DFT results

Formula, Space group, Functional, Result, experiment
CuTe2Br, "P21/c, No. 14", HSE06, calculated minimum direct energy gap 1.58 eV, "optical gap 1.2 eV (single crystal, 298 K, spectral reflectance)"
Ti2O7S, "Pna21, No. 33", HSE06, calculated minimum direct energy gap 5.23 eV; ρ 2.47 g/cm³; energy above the convex hull of competing phases 28 meV/atom, -
Fe2Tl3Cl9, "P-3m1, No. 164", PBE+U, calculated minimum direct energy gap 1.82 eV, -
FeO, "C2/c, No. 15", B3LYP, calculated minimum direct energy gap 2.45 eV; ρ 5.63 g/cm³, "FeO (wüstite, NaCl type, Fm-3m): density 5.7 g/cm³ (iron-deficient Fe1-xO)"
PdBa2TeO6, "Fm-3m, No. 225", HSE06, calculated minimum direct energy gap 1.66 eV, -
Mg4P2Te, "Fd-3m, No. 227", HSE06, calculated minimum direct energy gap 2.21 eV, -
BaSrNi2O4, C2/m, r2SCAN, calculated minimum direct energy gap 0.18 eV, -
AuCuI2, "Cmme, No. 67", HSE06, calculated minimum direct energy gap 2.57 eV, -
SrZnOSe, P63mc, r2SCANh, calculated minimum direct energy gap 3.27 eV; ρ 5.00 g/cm³; energy above the convex hull of competing phases 10 meV/atom, -
ordered Cs0.5Rb0.5Au, "C2/c, No. 15", HSE06, calculated minimum direct energy gap 1.69 eV, -
SnBaSiS4, "P21, No. 4", HSE06, calculated minimum direct energy gap 2.91 eV, -
AuTlF4, "I4/mcm, No. 140", HSE06, calculated minimum direct energy gap 3.74 eV; ρ 6.59 g/cm³, -
layered perovskite TiLaKO4, -, r2SCAN, calculated minimum direct energy gap 3.01 eV, band gap 4.09 eV (powder)
Ti2In2O5, "C2/m, No. 12", HSE06, calculated minimum direct energy gap 0.81 eV; ρ 4.57 g/cm³; energy above the convex hull of competing phases 154 meV/atom, -
scheelite-type WBaO4, "I41/a, No. 88", PBEsol, calculated minimum direct energy gap 4.75 eV, -
CaCo3O4, Pnma, r2SCAN+U, calculated minimum direct energy gap 1.67 eV, -
LaF3, "P63/mmc, No. 194", HSE06, calculated minimum direct energy gap 9.49 eV, LaF3 (P-3c1): band gap 10.0 eV (approximate)
AlCrTaO6, P42nm, r2SCAN+U, calculated minimum direct energy gap 0.46 eV, -
BaHfB2O6, "R-3m, No. 166", r2SCAN, calculated minimum direct energy gap 4.98 eV, -
ordered In0.25Al0.75P, "P-43m, No. 215", HSEsol, calculated minimum direct energy gap 2.29 eV; ρ 3.11 g/cm³; energy above the convex hull of competing phases 10 meV/atom, -
CoCa2O3, "Fddd, No. 70", r2SCAN+U, calculated minimum direct energy gap 3.07 eV, -
RhAgK2F6, "Cc, No. 9", HSE06, calculated minimum direct energy gap 4.51 eV, -
Si5TeO12, "C2, No. 5", HSE06, calculated minimum direct energy gap 5.96 eV, -
NbAgF6, "R-3, No. 148", HSE06, calculated minimum direct energy gap 4.53 eV, -
Mn2TlNaO8, "I-4, No. 82", HSE06, calculated minimum direct energy gap 1.82 eV, -
Na5AgPdF8, Immm, r2SCAN, calculated minimum direct energy gap 1.54 eV, -
Na2PdTe2, Immm, HSE06, calculated minimum direct energy gap 1.39 eV, -
BiNa3O4, "P2/c, No. 13", HSE06, calculated minimum direct energy gap 2.72 eV, "band gap 2.61 eV (monoclinic, powder)"
AcCl2F, "P21/m, No. 11", HSE06, calculated minimum direct energy gap 6.77 eV, -
β-VTl3O4, -, PBE, calculated minimum direct energy gap 2.72 eV, -
PbCN2, "Pnma, No. 62", HSE06, calculated minimum direct energy gap 2.87 eV, -
Be2AsO2, "P3, No. 143", HSE06, calculated minimum direct energy gap 2.29 eV, -